DFT results

According to DFT (LDA), Cd2ZnSe3 (Imm2) has a bulk modulus B of 61 GPa.

According to Stillinger-Weber (force field), Hg3S2Te (I-4m2) has a bulk modulus B of 56 GPa.

At the PET-OMat-S (machine-learned potential) level, PdTe2 (Pa-3) shows a bulk modulus B of 65 GPa. As measured, PdTe2 (trigonal CdI2 type, P-3m1) has a bulk modulus of 102 GPa (high-pressure X-ray diffraction).

At the PET-OMAD-S (machine-learned potential) level, Ag6GaSb (Pmm2) shows a bulk modulus B of 93 GPa.

According to SevenNet-l3i5 (machine-learned potential), CoNiGeSi (Pmm2) has a bulk modulus B of 166 GPa.

At the PET-OMAD-S (machine-learned potential) level, ScInAlN3 (P-3m1) shows a bulk modulus B of 201 GPa.

According to DFT-PBEsol, YAlN2 (P3m1) has a bulk modulus B of 138 GPa.

According to PET-OMAD-S (machine-learned potential), AlIn3N4 (Pm-3m) (on the lattice of ScIn3N4) has a bulk modulus B of 155 GPa.

According to rev-vdW-DF2, B2 ScAl (Pm-3m) has a bulk modulus B of 77 GPa.

According to DFT-PBE, TiSiO4 (Cmmm) has a bulk modulus B of 236 GPa.

At the PET-OMat-S (machine-learned potential) level, antiperovskite Co4N shows a bulk modulus B of 213 GPa.

At the DFT-PBE level, SiGe (P63/mmc) shows a bulk modulus B of 72 GPa.

According to DFT-PBEsol, fcc Ir (Fm-3m) has a bulk modulus B of 388 GPa. Experimentally, it has a bulk modulus of 355 GPa (fcc).

According to DFT-PBEsol, Al3PAs2 (Imm2) has a bulk modulus B of 77 GPa.

At the SevenNet-l3i5 (machine-learned potential) level, PdPt3Ge2Si2 (Pm) shows a bulk modulus B of 141 GPa.

At the DFT-PBE level, LuIn3 (Pm-3m) (on the lattice of LaIn3) shows a bulk modulus B of 29 GPa.